DFT results

Formula, Space group, Case, Theory, Volume [Å³/atom], experiment
NiCu4Si2S7, C2, at 1.5 GPa, PET-OMat-S (machine-learned potential), 17.3, NiCu4Si2S7 (C2) at ambient pressure: volume = 17.69 Å³/atom (diffraction)